Ga5AlN6 (P3m1)
functional: GFN1-xTB (tight binding)
atomic volume: 13 A^3/atom

Al2PN (P-4m2)
functional: DFT (PBE)
atomic volume: 15 A^3/atom

lithium niobate (LiNbO3) (C2/m)
functional: MACE-MPA-0 (machine-learned potential)
atomic volume: 13 A^3/atom
experiment: LiNbO3 (R3c): volume 10.62 Å³/atom (300 K, diffraction)

Na2NbBiO6 (R-3)
functional: revPBE
atomic volume: 13 A^3/atom

ScYN2 (I41/amd)
functional: DFT (PBEsol)
atomic volume: 13 A^3/atom

hafnium titanate (HfTiO4) (P-4m2), at a pressure of 12 GPa
functional: MACE-MPA-0 (machine-learned potential)
atomic volume: 10 A^3/atom

Ba2ZrTiO6 (Fm-3m)
functional: DFT (PBEsol)
atomic volume: 14 A^3/atom

TaW3Mo3 (Cm)
functional: DFT (PBE)
atomic volume: 16 A^3/atom

Ca3Zn4As4 (Immm), at 2.5 GPa
functional: MACE-MPA-0 (machine-learned potential)
atomic volume: 20 A^3/atom

TiTaNbN3 (Imm2), uniaxial [010] strain of +1%
functional: LAK
atomic volume: 11 A^3/atom

2H-WSSe (P63mc), (0001) biaxial strain, ε = +2%
functional: PBE+D3(BJ)
atomic volume: 19 A^3/atom

SnGe (P3m1)
functional: DFT (PBEsol)
atomic volume: 23 A^3/atom

AlB2 (P6/mmm), +1.5% biaxial strain in the (10-10) plane
functional: PET-OMAD-S (machine-learned potential)
atomic volume: 9 A^3/atom

Zn2SiGeAs4 (Pc)
functional: MACE-MPA-0 (machine-learned potential)
atomic volume: 23 A^3/atom

FeCo2Ni (Pmm2)
functional: EAM (force field)
atomic volume: 11 A^3/atom

Lu4IrAuAg2 (R-3m), uniaxial [0001] strain of -3.6%
functional: DFT (PBEsol)
atomic volume: 20 A^3/atom

MnFeGe4 (I422), (100) biaxial strain, ε = -1%
functional: DFT (PBEsol)
atomic volume: 14 A^3/atom

nickel disilicide (NiSi2) (Fm-3m)
functional: AM05
atomic volume: 13 A^3/atom
experiment: volume 13.17 Å³/atom (diffraction)

rorisite (CaFCl) (P4/nmm)
functional: DFT (PBEsol)
atomic volume: 17 A^3/atom
experiment: volume 17.23 Å³/atom (diffraction)

BaK2S2 (P-3m1)
functional: PBE+D3(BJ)
atomic volume: 33 A^3/atom

TiTaTe4 (P-3m1), uniaxial [11-20] strain of -4.5%
functional: rev-vdW-DF2
atomic volume: 26 A^3/atom

TiTaRu2 (Fm-3m), at a pressure of 6 GPa
functional: DFT (r2SCAN)
atomic volume: 15 A^3/atom

BiAlO3 (R-3c)
functional: DFT (PBE)
atomic volume: 11 A^3/atom

Ruddlesden-Popper Sr2HfO4 (I4/mmm), at 4 GPa
functional: PET-OMAD-S (machine-learned potential)
atomic volume: 15 A^3/atom